{"compound": "stishovite (SiO₂)", "space_group": "P4₂/mnm", "system": "at 8 GPa", "method": "LDA (VWN)", "direction-averaged hole mass mh (harmonic mean) [mₑ]": 1.158}
{"compound": "CuZn₂AlSe₄", "space_group": "I4̄2m", "method": "PBE", "direction-averaged hole mass mh (harmonic mean) [mₑ]": 0.297}
{"compound": "NaLiS₂", "space_group": "P6̄m2", "method": "PBEsol+D3(BJ)", "direction-averaged hole mass mh (harmonic mean) [mₑ]": 1.163, "energy relative to the ordered P63/mmc structure [meV per atom]": 27.18}
{"compound": "CaSrTi₂O₆", "space_group": "Pmm2", "method": "PBEsol", "direction-averaged hole mass mh (harmonic mean) [mₑ]": 1.299}
{"compound": "CaPbHf₂O₆", "space_group": "Amm2", "method": "mBJ", "direction-averaged hole mass mh (harmonic mean) [mₑ]": 0.752}
{"compound": "Cs₂AgSbCl₆ double perovskite", "system": "+5.4% shear strain between [110] and [001]", "method": "PBEsol", "remark": "doubtful", "direction-averaged hole mass mh (harmonic mean) [mₑ]": 0.366}
{"compound": "PbZn5S6", "space_group": "P3m1", "method": "PBE", "direction-averaged hole mass mh (harmonic mean) [mₑ]": 0.549}
{"compound": "Pb₄ICl₇", "space_group": "Pm", "method": "LDA", "direction-averaged hole mass mh (harmonic mean) [mₑ]": 1.553, "Hill shear modulus [GPa]": 13.50, "polycrystalline Young's modulus (Hill) [GPa]": 35.72, "isotropic Poisson ratio (VRH)": 0.323, "polycrystalline P-wave velocity [km/s]": 2.806}
{"compound": "YGaO₃", "space_group": "I4/mcm", "method": "PBE", "remark": "doubtful", "direction-averaged hole mass mh (harmonic mean) [mₑ]": 0.890}
{"compound": "SnGe₂Si₂", "space_group": "Cm", "method": "TPSS", "remark": "doubtful: the gap is so narrow that the bands may be inverted", "direction-averaged hole mass mh (harmonic mean) [mₑ]": 0.106}
{"compound": "Bi₂O₂Se", "space_group": "I4/mmm", "system": "at 1.5 GPa", "method": "LDA", "direction-averaged hole mass mh (harmonic mean) [mₑ]": 0.474, "experiment": "Bi2O2Se (I4/mmm) at ambient pressure: hole mass 2.41 m_e (single crystal, longitudinal, ARPES)"}
{"compound": "InScAl2S6", "space_group": "Cm", "method": "LDA", "direction-averaged hole mass mh (harmonic mean) [mₑ]": 1.445}
{"compound": "InAl2N3", "space_group": "Cc", "system": "-1.5% biaxial strain in the (010) plane", "method": "LAK", "direction-averaged hole mass mh (harmonic mean) [mₑ]": 0.927}
{"compound": "BaCaHf2O6", "space_group": "I-42m", "system": "on the lattice of SrCaHf2O6", "method": "PBE", "direction-averaged hole mass mh (harmonic mean) [mₑ]": 1.279}
{"compound": "RbSr2AsI2", "space_group": "P-6m2", "method": "PBEsol", "direction-averaged hole mass mh (harmonic mean) [mₑ]": 0.753, "Hill shear modulus [GPa]": 13.13, "polycrystalline Young's modulus (Hill) [GPa]": 33.18, "elastic constant C11 [GPa]": 39.44, "elastic constant C12 [GPa]": 18.21}
{"compound": "Li₂GaAlO₄", "space_group": "C2/m", "system": "-3% biaxial strain in the (010) plane", "method": "PBE", "direction-averaged hole mass mh (harmonic mean) [mₑ]": 1.633}
{"compound": "C-type Lu₂Si₂O₇", "system": "+3% biaxial strain in the (001) plane", "method": "optB88-vdW", "direction-averaged hole mass mh (harmonic mean) [mₑ]": 2.001}
{"compound": "HfSiC₂", "space_group": "P3m1", "system": "-2% uniaxial strain along [0001]", "method": "r²SCAN", "direction-averaged hole mass mh (harmonic mean) [mₑ]": 2.518, "strain-induced change in total energy [meV per atom]": 2.921, "uniaxial stress (+ tensile, − compressive) [GPa]": -3.360}
{"compound": "monoclinic NaOH", "system": "+1% biaxial strain in the (001) plane", "method": "PBEsol", "remark": "doubtful", "direction-averaged hole mass mh (harmonic mean) [mₑ]": 1.296}
{"compound": "ZnBi₂SiO₆", "space_group": "R3", "method": "PBE", "direction-averaged hole mass mh (harmonic mean) [mₑ]": 1.427}
{"compound": "La₄Zr₃O₁₂", "space_group": "R3̄", "method": "PBEsol", "direction-averaged hole mass mh (harmonic mean) [mₑ]": 1.099}
{"compound": "Ba₂ScTaO₆", "space_group": "Pmm2", "system": "-2% biaxial strain in the (010) plane", "method": "PBE", "direction-averaged hole mass mh (harmonic mean) [mₑ]": 1.608}
{"compound": "Sr₂HfPbO₆", "space_group": "Pmm2", "method": "LAK", "remark": "doubtful", "direction-averaged hole mass mh (harmonic mean) [mₑ]": 0.968}
{"compound": "SnSi₅", "space_group": "P2₁/m", "system": "-1% biaxial strain in the (001) plane", "method": "r²SCAN", "remark": "doubtful: the gap is so narrow that the bands may be inverted", "direction-averaged hole mass mh (harmonic mean) [mₑ]": 0.248}